DFT results

| crystal | symmetry | case | observed | method | remark | result |
|---|---|---|---|---|---|---|
| Mg2TaN3 | Cmc21 | - | - | HSE06 | - | calculated Eg (direct) 4.333 eV |
| sodium yttrium sulfide (NaYS2) | R3m | - | - | HSE06 | - | calculated Eg (direct) 4.049 eV |
| Ag2CuAsO4 | P1 | - | - | HISS | - | calculated Eg (direct) 2.061 eV |
| InAl2P2As | I-4m2 | - | - | B1WC | - | calculated Eg (direct) 2.587 eV |
| CaAlNO | Pmc2_1 | - | - | DD-RSH-CAM | - | calculated Eg (direct) 4.563 eV |
| LiTeO3F | C2/m | - | - | r²SCAN+D3(BJ) | - | calculated Eg (direct) 3.102 eV |
| lithium iodide (LiI) | P-3m1 | - | LiI (NaCl structure, Fm-3m): band gap 6.1 eV | RS-DDH | - | calculated Eg (direct) 6.452 eV |
| cubic barium disilicide | - | biaxially strained by +2% in the (111) plane | BaSi2 (Pnma): smallest direct gap 1.39 eV (film, 500 nm, 295 K, direct absorption edge from photocurrent spectrum) | r²SCAN | - | calculated Eg (direct) 0.194 eV |
| SnSi6C | P-42m | biaxially strained by -1.2% in the (001) plane | - | HSE06 | doubtful: the gap is so narrow that the bands may be crossed or inverted | calculated Eg (direct) 0.402 eV |
| CdBi2HfO6 | R3 | lattice parameters set to MgBi2HfO6 values | - | r²SCAN | - | calculated Eg (direct) 3.561 eV |
| KAg3ZrSe4 | P-43m | -0.8% axial strain in the [110] direction | - | HSE06 | - | calculated Eg (direct) 2.817 eV; elastic strain energy 0.066 meV/atom; axial stress under uniaxial loading (tensile positive) -0.088 GPa |
| Mg5SSe4 | Immm | +3.6% uniaxial strain along [010] | - | HSE06 | - | calculated Eg (direct) 2.858 eV |
| Sr3PbO4 | Amm2 | biaxially strained by +4.5% in the (100) plane | - | HISS | - | calculated Eg (direct) 3.186 eV |
| Ag3As11 | Cm | - | - | HSEsol | - | calculated Eg (direct) 1.151 eV; hole effective mass mh* harmonically averaged over directions 0.365 m_0 |
| BaAg2SiSe4 | I-42m | +1.5% biaxial strain in (001), no Poisson relaxation | - | HSE06 | - | calculated Eg (direct) 2.023 eV; elastic strain energy 4.175 meV/atom; ⟨σ∥⟩ (tension positive) 1.612 GPa |
| zinc sulfide (ZnS) | P6_3mc | biaxially strained by +2% in the (0001) plane | unstrained ZnS (sphalerite, F-43m): band gap 3.6 eV (at Γ) | PBEsol0 | - | calculated Eg (direct) 3.669 eV |
| zinc silicon nitride (ZnSiN2) | R-3m | - | - | PBEsol+D3(BJ) | - | calculated Eg (direct) 2.801 eV |
| FrLuTe2 | P6_3/mmc | - | - | MS0 | - | calculated Eg (direct) 2.056 eV |
| Ca3In2O6 | I4/mmm | - | - | LDA | - | calculated Eg (direct) 1.862 eV |
| MgZnO2 | P3m1 | +3% axial strain in the [0001] direction | MgZnO2 (alloy, P63mc): band gap 4.5 eV (film) | mTASK | - | calculated Eg (direct) 3.482 eV |
| Sc3In2Al2N7 | R-3m | biaxially strained by -1% in the (0001) plane | - | PBE0 | - | calculated Eg (direct) 2.965 eV; elastic strain energy 3.649 meV/atom; ⟨σ∥⟩ (tension positive) -5.526 GPa |
| 1T-hafnium disulfide | - | biaxially strained by +1.5% in the (0001) plane | - | GW (G0W0@r²SCAN) | - | calculated Eg (direct) 3.122 eV |
| In3Ga4P6As | R3m | - | - | DSH | - | calculated Eg (direct) 1.636 eV |
| double perovskite Ba2ScTaO6 | Fm-3m | - | band gap 4.66 eV (powder, diffuse reflectance) | DD-r²SCANH | - | calculated Eg (direct) 5.540 eV |
| SrCa4O5 | C2/m | -0.8% biaxial strain in the (001) plane | - | HSE06 | - | calculated Eg (direct) 5.449 eV |
| Al2BP3 | P3m1 | -0.5% biaxial strain in the (0001) plane | - | GGA-PBEsol | - | calculated Eg (direct) 1.258 eV |
| cadmium metaarsenate (CdAs2O6) | P-31m | lattice parameters set to MgAs2O6 values | - | SCAN0 | - | calculated Eg (direct) 6.451 eV |
| NaMgIrH6 | F-43m | - | - | RS-DDH | - | calculated Eg (direct) 5.914 eV |
| Be2SSe | I-42d | at p = 8 GPa | - | HSE06 | - | calculated Eg (direct) 3.531 eV |
| YIn2AlN4 | Pm | - | - | LAK | - | calculated Eg (direct) 1.714 eV |
| löllingite (iron diarsenide) | - | - | - | LDA | doubtful: the k-points may have missed a band edge, or a crossing of bands | calculated Eg (direct) 0.487 eV |
| lutetium orthovanadate (LuVO4) | P2/c | - | LuVO4 (I41/amd): band gap 3.87 eV (luminescence excitation spectra) | HSE06 | - | calculated Eg (direct) 3.540 eV |